hexagonal Ru₂Si₃ (space group P6₃/mmc, no. 194) | GGA-PBEsol | density of states within about 0.2 eV of the Fermi energy 0.519 states/eV per atom
orthorhombic InB₄Sb₅ (space group Imm2, no. 44) | r²SCAN | volume 20.8 Å³/atom
cubic MgBe₃Se₄ (space group P4̄3m, no. 215) | HSE | theoretical E_gap 3.66 eV
AcScTeO6 (space group P312), +2% uniaxial strain along [0001] | revTPSS | volume 15.0 Å³/atom
orthorhombic YSeI (space group Pmmn, no. 59), -1% biaxial strain in the (001) plane | MACE-MPA-0+D3(BJ) (machine-learned potential) | minimum optical phonon frequency ω_min at the Γ point (imaginary modes negative) 40.67 cm⁻¹
B3N2P (space group C222), at 1.5 GPa | LC-ωPBE | theoretical Eg (direct) 7.498 eV
hexagonal W₃N (space group P6₃22, no. 182) | r²SCAN | density of states within about 0.2 eV of the Fermi energy 0.480 states/eV per atom
hexagonal PtAl₆Si₂ (space group P6̄2m, no. 189) | rVV10 | volume 16.7 Å³/atom
C2GeSi5 (space group Pmm2) | r²SCAN | mass density 3.237 g/cm3 | mean NN distance 1.936 Å | a-axis lattice constant 3.470 Å | unit-cell edge length b 7.040 Å | unit-cell edge length c 4.979 Å | average nearest-neighbor distance around C (CN = 4) 1.974 Å
rhombohedral CO₂ (space group R3̄c, no. 167), at 3 GPa | LDA | volume 10.9 Å³/atom [experiment: CO2 (Pa-3) at ambient pressure: volume = 14.82 Å³/atom (150 K, diffraction)]
Ba4Si2Se7S (space group Pm) | GGA-PBEsol | volume 28.8 Å³/atom
orthorhombic ordered In₀.₂₅Al₀.₇₅P₀.₇₅Sb₀.₂₅ (space group Pmm2, no. 25) | PET-MAD-S 1.6 (machine-learned potential) | volume 23.8 Å³/atom
cubic Zr₆PtAg (space group Pm3̄, no. 200) | r2SCAN+SOC | density of states within about 0.2 eV of the Fermi energy 1.043 states/eV per atom
ScZrRu2 (space group P4/mmm) | HISS+SOC | volume 16.6 Å³/atom
Li2RaGeSe4 (space group I-42m) | HSE | a-axis lattice constant 7.036 Å | unit-cell edge length c 8.664 Å | mass density 4.866 g/cm3 | mean NN distance 2.563 Å | smallest first-neighbour distance of radium 3.366 Å | longest Ra bond length in the first coordination shell 3.509 Å
Ba2ScAgO4 (space group P4/mmm) | LDA | elastic modulus C13 49.06 GPa | elastic modulus C33 227.1 GPa | elastic modulus C44 13.86 GPa | Poisson's ratio (Voigt–Reuss–Hill average) 0.337
rhombohedral ordered In₀.₆Ga₀.₄P₀.₈Sb₀.₂ (space group R3m, no. 160), -0.8% biaxial strain in the (0001) plane | GGA-PBEsol | minimum optical phonon frequency ω_min at the Γ point (imaginary modes negative) 25.95 cm⁻¹
Ca3Ga3Ge2SbO14 (space group P321) | rVV10 (remark: doubtful: it includes the strain energy of another functional's geometry) | ΔEf -2.26 eV atom⁻¹
Mg2YN (space group R-3m) | LDA | density of states within about 0.2 eV of the Fermi energy 0.545 states/eV per atom | Fermi-surface average of vF 2.823 10⁵ m/s
Ti2Cu (space group P21/m) | OFR2 | density of states within about 0.2 eV of the Fermi energy 1.123 states/eV per atom
orthorhombic MgRuO₄ (space group Pnc2, no. 30) | GGA-PBEsol | ΔEf -1.48 eV atom⁻¹
body-centered cubic Ta, +2.4% uniaxial strain along [111], other dimensions held | GGA-PBEsol | theoretical E_gap 0.00 eV [experiment: unstrained Ta (Im-3m): band gap = 0 eV (a metal, no gap)]
hexagonal Zr₂N₂Te (space group P6₃/mmc, no. 194), at 15 GPa | HSE | minimum optical phonon frequency ω_min at the Γ point (imaginary modes negative) 87.25 cm⁻¹
rhombohedral ordered Sr₁.₇₅Ca₀.₂₅P (space group R3m, no. 160) | PET-MAD-S 1.6 (machine-learned potential) (remark: without LO-TO splitting) | highest Γ-point phonon frequency 268 cm⁻¹